{"formula": "PbLaFe₂O₆", "sg": "R32, #155", "xc": "PET-OMat-S (machine-learned potential)", "G_H [GPa]": 63.71, "E_VRH [GPa]": 165.4, "elastic constant C11 [GPa]": 244.4, "elastic constant C12 [GPa]": 118.1, "elastic constant C13 [GPa]": 75.64, "elastic constant C33 [GPa]": 213.8}
{"formula": "Ga₂Al₂SiO₈", "sg": "Cm, #8", "case": "ε_biax = +1.5% in the (001) plane", "xc": "DFT (PBEsol)", "atomic volume [Å³ per atom]": 10}
{"formula": "CdSn₅Se₆", "sg": "Cmm2, #35", "xc": "r2SCAN meta-GGA", "density of states N(E) averaged over approximately E_F ± 0.4 eV [states/eV per atom]": 0.119}
{"formula": "Na₂O", "sg": "Pn-3m, #224", "case": "cell parameters taken from Ag₂O", "xc": "DFT (PBE)", "elastic constant C11 [GPa]": 38.93, "elastic constant C12 [GPa]": 54.33, "elastic constant C44 [GPa]": 10.89}
{"formula": "NiAgAl2", "sg": "R3m", "case": "+1.5% biaxial strain in the (0001) plane", "xc": "DFT (PBEsol)", "density of states N(E) averaged over approximately E_F ± 0.2 eV [states/eV per atom]": 0.491, "avg. Fermi velocity v_F [10⁵ m/s]": 5.314, "average in-plane stress (tensile positive) [GPa]": 2.832}
{"formula": "Co₂PtNi", "sg": "Cmmm, #65", "xc": "DFT (PBEsol)", "atomic volume [Å³ per atom]": 12}
{"formula": "V₁₂AlSn₃", "sg": "Pmmm, #47", "case": "ε_biax = +0.75% in the (100) plane", "xc": "DFT (PBE)", "atomic volume [Å³ per atom]": 15}
{"formula": "Ba₂CaB₂O₆", "sg": "C2/m, #12", "case": "ε_biax = -2% in the (001) plane", "xc": "HSEsol", "calculated E_gap [eV]": 5.7}
{"formula": "SnF2", "sg": "Fm-3m", "lab value": "SnF2 (C2/c): formation enthalpy = -648.5 kJ/mol (298.15 K)", "xc": "r2SCAN meta-GGA", "remark": "doubtful: it includes the strain energy of another functional's geometry", "ΔE_f [eV/atom]": -2.3}
{"formula": "GeSnO₄", "sg": "P-6m2, #187", "xc": "PW91", "remark": "doubtful", "hole effective mass m_h* harmonically averaged over directions [mₑ]": 2.567}
{"formula": "HfZrGe₄Si₂O₁₆", "sg": "C2/m, #12", "case": "ε_biax = -0.75% in the (001) plane", "xc": "DFT (PBEsol)", "atomic volume [Å³ per atom]": 10}
{"formula": "Cr2SO4F2", "sg": "C2/c", "xc": "PBE+U", "a [Å]": 13.29, "lattice parameter b [Å]": 4.548, "c-axis length [Å]": 8.586, "conventional unit cell angle β [°]": 116.4}
{"formula": "SnGe₃Se₄", "sg": "Pm, #6", "case": "+1.5% biaxial (001) strain at constant perpendicular cell length", "xc": "HSE06@PBE", "remark": "doubtful: the step to a band edge, which was taken from another method's bands, may not hold here", "calculated E_gap [eV]": 1.2}
{"formula": "Sr₃Cr₂InO₈", "sg": "Pmm2, #25", "xc": "r2SCAN meta-GGA", "magnetization M [μB/atom]": 0.0}
{"formula": "In₃PAs₂", "sg": "P3m1, #156", "xc": "PET-OMAD-S (machine-learned potential)", "ΔE_f [eV/atom]": -0.2}
{"formula": "bct C", "sg": "I4/mmm", "lab value": "C (phase not stated): band gap = 5.33 eV (insulating carbon (diamond))", "xc": "DFT (PBE)", "calculated E_gap [eV]": 2.5}
{"formula": "WTi₂SnS₈", "sg": "C2/m, #12", "xc": "PET-MAD-S 1.6 (machine-learned potential)", "lowest zone-center optical phonon frequency (negative if imaginary) [cm⁻¹]": 56.06}
{"formula": "VReSTe₃", "sg": "P3m1, #156", "case": "cell parameters taken from WReSTe₃", "xc": "PBE+D3(BJ)", "density of states N(E) averaged over approximately E_F ± 0.2 eV [states/eV per atom]": 0.819, "electron spin polarization in an energy window around E_F [%]": -18.89, "highest spin magnetic moment among all atomic sites [μ_B]": 0.356}
{"formula": "zinc-blende HgTe", "case": "at a pressure of 2 GPa", "lab value": "HgTe (F-43m) at ambient pressure: volume = 33.85 Å³/atom (diffraction)", "xc": "PET-OMat-S (machine-learned potential)", "atomic volume [Å³ per atom]": 35}
{"formula": "Pb2PtMoF12", "sg": "C2/m", "xc": "DFT (PBE)", "highest spin magnetic moment among all atomic sites [μ_B]": 1.670}
{"formula": "Co2SSe", "sg": "P4mm", "xc": "PBE+D3(BJ)", "ΔE_f [eV/atom]": -0.4}
{"formula": "W2GeSi", "sg": "P-6m2", "xc": "DFT (PBEsol)", "elastic constant C13 [GPa]": 196.9, "elastic constant C33 [GPa]": 408.6, "elastic constant C44 [GPa]": 206.0, "Hill-averaged Poisson ratio": 0.278, "aggregate compressional wave velocity V_P [km/s]": 5.431, "transverse elastic wave velocity in the polycrystal [km/s]": 3.010}
{"formula": "CuPt-ordered InGaSb2", "sg": "R3m", "case": "+2% uniaxial strain along [11-20], other dimensions held", "lab value": "unstrained Ga0.5In0.5Sb (alloy, F-43m): band gap = 0.34 eV", "xc": "AM05", "calculated E_gap [eV]": 0.0}
{"formula": "C15 Laves phase BaPd2", "sg": "Fd-3m", "case": "on the lattice of BaRh2", "xc": "DFT (PBEsol)", "G_H [GPa]": 39.67, "E_VRH [GPa]": 107.0, "elastic constant C11 [GPa]": 153.3, "elastic constant C12 [GPa]": 99.51, "elastic constant C44 [GPa]": 51.48, "Hill-averaged Poisson ratio": 0.348}